Calculated properties

AgLaNb2O7 (I-4m2), at 2.5 GPa
functional: r2SCAN+rVV10
calculated smallest direct gap: 1.229 eV

P2O3 (Pccn)
functional: HSE03
calculated smallest direct gap: 2.963 eV

PbHfO3 (R3m)
functional: DFT-HSE06
calculated smallest direct gap: 4.106 eV
experiment: PbHfO3 (perovskite, Pbam): band gap 3.4 eV (optical measurement)

W3MoSe8 (Imm2), (001)-plane biaxial strain: -0.5%
functional: PBE+D3(BJ)
calculated smallest direct gap: 1.170 eV

Mg2SSe (P-4m2), (001)-plane biaxial strain: +3.6%, cell clamped out of plane
functional: DFT-PBE
calculated smallest direct gap: 2.507 eV

CsCdBr3 (P6_3/mmc)
functional: HSE06@PBE
calculated smallest direct gap: 4.030 eV
experiment: optical gap 4.1 eV (experimental value quoted from earlier work)

CdCl2, atomically thin sheet
functional: DFT-r2SCAN
calculated smallest direct gap: 4.651 eV

Zn2SeTe, atomically thin sheet, lattice parameters set to Sn2SeTe values
functional: DFT-PBEsol
remark: doubtful: a control may not isolate what it is meant to, or may not be quite as described
calculated smallest direct gap: 1.484 eV